Simulation summary

orthorhombic Sc3Ni2Si3 [Cmcm, orthorhombic] by PBEsol => volume 15.3 Å³ per atom [experiment: volume 15.80 Å³/atom (diffraction)]
Sc31InO32(O2)16 [Cm] by r2SCAN => volume 10.6 Å³ per atom
Nb5Ge3 [I4/mcm] by r2SCAN => volume 16.7 Å³ per atom
monoclinic Ni2InGe [P21/c, monoclinic] by r2SCAN => volume 14.8 Å³ per atom
tetragonal MgAl2Te4 [I-4, tetragonal] by r²SCAN+rVV10 => volume 32.3 Å³ per atom
orthorhombic RbAg3Al2 [Cmcm, orthorhombic] by r2SCAN => volume 23.0 Å³ per atom
orthorhombic ZrGeSi [Cmcm, orthorhombic] by r2SCAN => volume 17.5 Å³ per atom
HfPd2 [I4/mmm] by r2SCAN => volume 16.8 Å³ per atom
monoclinic Fe5AlSi4 [C2/m, monoclinic] by r2SCAN => volume 10.3 Å³ per atom
trigonal La7Ti8MoSb8O48 [P312, trigonal] by r²SCANh => volume 13.1 Å³ per atom
inverse spinel NiFe2O4 [Imma] by r²SCAN+rVV10 => volume 10.1 Å³ per atom
SrCaNi2Zn2 [Pmc21] by r2SCAN => volume 19.4 Å³ per atom
cubic FeCo10B3 [Fm-3m, cubic] by r2SCAN => volume 9.9 Å³ per atom
minrecordite (CaZn(CO3)2) by r²SCAN+U => volume 10.7 Å³ per atom
beta-Ca3Al2N4 by r2SCAN => volume 13.2 Å³ per atom [experiment: volume 13.42 Å³/atom (293 K, diffraction)]
NaNb15N16 [Fmm2] by r2SCAN => volume 10.7 Å³ per atom
Si2BP [Pna21] by r2SCAN => volume 15.2 Å³ per atom
trigonal Hf2O [P-31m, trigonal] by r²SCAN+rVV10 => volume 15.1 Å³ per atom
rock-salt TaC [Fm-3m, cubic] by r2SCAN => volume 11.1 Å³ per atom [experiment: volume 11.04 Å³/atom (diffraction)]
rhombohedral AlGePo [R-3m, rhombohedral] by r²SCAN+rVV10 => volume 29.6 Å³ per atom
Ni31Si12 [P321] by r2SCAN => volume 10.7 Å³ per atom [experiment: volume 11.01 Å³/atom (diffraction)]
Pa2AuZn3 [Fmmm] by r2SCAN => volume 19.5 Å³ per atom
trigonal Ge3TeSe2 [P3m1, trigonal] by vdW-DF3-opt2 => volume 24.3 Å³ per atom
monoclinic NdVO3 [P21/m, monoclinic] by r²SCAN+U => volume 11.9 Å³ per atom [experiment: NdVO3 (Pm-3m): volume 11.77 Å³/atom (diffraction)]
titanite-type CaSi2O5 [C2/c] by r²SCAN+rVV10 => volume 10.0 Å³ per atom [experiment: volume 10.00 Å³/atom (diffraction)]
monoclinic CdSe2O5 [C2/c, monoclinic] by r2SCAN => volume 15.2 Å³ per atom [experiment: volume 14.89 Å³/atom (298 K, diffraction)]
monoclinic La6Ir3Ag [Cm, monoclinic] by r2SCAN => volume 29.0 Å³ per atom
orthorhombic RbGd2CuTe4 [Cmcm, orthorhombic] by r²SCAN+rVV10 => volume 32.3 Å³ per atom
tetragonal Mg4CdTl3 [P4/mmm, tetragonal] by r2SCAN => volume 23.2 Å³ per atom
CuMnCl3 [Pnma] by r²SCAN+U+rVV10 => volume 21.2 Å³ per atom
tetragonal W3Te2 [I4/mmm, tetragonal] by optB86b-vdW => volume 20.3 Å³ per atom
tetragonal Hf2Al [I4/mcm, tetragonal] by r²SCAN+rVV10 => volume 20.1 Å³ per atom